Q: What does PBEsol give for Zn₂Cd₃S₄Te (R3m, No. 160)?
A: The shear modulus (VRH average) is 20.73 GPa, the Hill-averaged Young's modulus is 55.83 GPa, the elastic stiffness constant C11 is 93.06 GPa, the elastic stiffness constant C12 is 44.96 GPa and the elastic stiffness constant C13 is 41.16 GPa.

Task: estimate the PBEsol result for CdBaOSe (P6₃mc, No. 186).
Answer: electron band mass 0.19 m0

Q: What does r2SCAN give for Sn₃InLu₂O₆ (C2/m, No. 12) ((010) biaxial strain, ε = -1%) (remark: without LO-TO splitting)?
A: The ω_max(Γ) is 576 cm⁻¹.

Q: What does r2SCAN give for HfSiC₂ (Cm, No. 8) (remark: doubtful)?
A: The electron band mass is 0.42 m0.

Q: What does MACE-MPA-0 (machine-learned potential) give for GaInMg₂Li₂O₆ (C2, No. 5) (remark: without LO-TO splitting)?
A: The ω_max(Γ) is 584 cm⁻¹.

Task: estimate the HSE06 result for ZrHfLa₂N₂O₄ (C2, No. 5).
Answer: calculated direct gap Eg,dir 3.817 eV

Q: What does HSE06+D3(BJ) give for MgAu2F8 (C2/m)?
A: The ΔEf is -1.71 eV/atom.

Q: What does PBEsol give for Bi₂O₂Se (bismuth oxyselenide) (I4/mmm, No. 139) ((110) biaxial strain, ε = +3%)?
A: The atomic volume is 19.0 Å^3/atom.
When unstrained Bi2O2Se (I4/mmm) is measured, the volume is 18.49 Å³/atom (diffraction).

Q: What does r2SCAN give for Cs2AgRhCl6 (P-3m1) (+2% biaxial strain in the (10-10) plane)?
A: The static relative permittivity is 6.3.

Q: What does r2SCAN+D3(BJ) give for Al₂BAs₃ (I4̄m2, No. 119)?
A: The calculated bandgap energy is 1.14 eV.

Q: What does HSE06 give for Au₄Cr (C2/m, No. 12)?
A: The N(E) within ~0.4 eV of EF is 0.254 states/eV per atom and the max. atomic spin moment ms is 4.109 Bohr magnetons.
In experiments on Au4Cr (Au4X structure, I4/m), the ordered moment is 3.2 μB (for Cr, literature magnetic measurement).

Task: estimate the WC result for ordered Ga₀.₅Al₀.₅Sb (R3m, No. 160) ((0001) biaxial strain, ε = +2.4%).
Answer: atomic volume 29.8 Å^3/atom

Task: estimate the MS-B86bl result for CuAuSb (F4̄3m, No. 216).
Answer: N(E) within ~0.2 eV of EF 0.330 states/eV per atom and average Fermi velocity 9.635 10⁵ m/s

Task: estimate the MACE-MPA-0 (machine-learned potential) result for AuScMg₂ (F4̄3m, No. 216).
Answer: polycrystalline longitudinal elastic wave velocity vl 4.295 km s⁻¹, isotropic aggregate VS 2.292 km s⁻¹ and elastic Debye temperature θD 281.6 K

Q: What does DD-PBE0+SOC give for Al₂In₂CaBaTe₈ (P422, No. 89) ((001) biaxial strain, ε = -3%)?
A: The calculated bandgap energy is 1.05 eV.

Q: What does PET-OMat-S (machine-learned potential) give for SrCu2SiS3Se (P1) (-0.8% biaxial strain in the (001) plane)?
A: The E_strain is 1.002 meV/atom and the mean in-plane stress σ∥ (positive = tensile) is -0.931 GPa.

Q: What does DSH give for AlN (F-43m) (+3% biaxial strain in the (001) plane, other dimensions held)?
A: The calculated bandgap energy is 5.16 eV.
Measurements on unstrained AlN (zinc blende, F-43m) find a band gap of 5.34 eV (indirect).

Q: What does r2SCAN give for LiIn₃ (Pm3̄m, No. 221) (at the lattice parameters of In₃Ga) (remark: doubtful: two programs disagree under PBEsol)?
A: The bulk resistivity at room temperature is 12.3 μΩ·cm.

Q: What does HSE06 give for PtHfZr (P4/nmm, No. 129) (at the lattice parameters of ZrTiPt) (remark: without LO-TO splitting)?
A: The ω_max(Γ) is 267 cm⁻¹.

Task: estimate the optB88-vdW result for WC-type niobium nitride.
Answer: atomic volume 11.1 Å^3/atom
In experiments on it, the volume is 10.44 Å³/atom (diffraction).

Task: estimate the HSE06+D3 result for CdI2-type nickel dioxide ([11̄00]–[0001] shear strain: +1.2%).
Answer: mean nearest-neighbor separation 1.846 Å, shortest O–neighbor distance in the first coordination shell 1.846 Å and first-shell O bond distance (max.) 1.846 Å

Task: estimate the r2SCAN+rVV10 result for NiSiS₃ (C2/m, No. 12) (at the lattice parameters of PdSiS₃).
Answer: lowest zone-center optical phonon frequency (negative if imaginary) 45.07 cm⁻¹

Task: estimate the LDA result for Lu2SnSe (R-3m).
Answer: N(E) within ~0.2 eV of EF 0.422 states/eV per atom and average Fermi velocity 4.236 10⁵ m/s

Task: estimate the HSEsol result for Ge₂Si (P3m1, No. 156) ((0001) biaxial strain, ε = -0.75%).
Answer: calculated direct gap Eg,dir 1.541 eV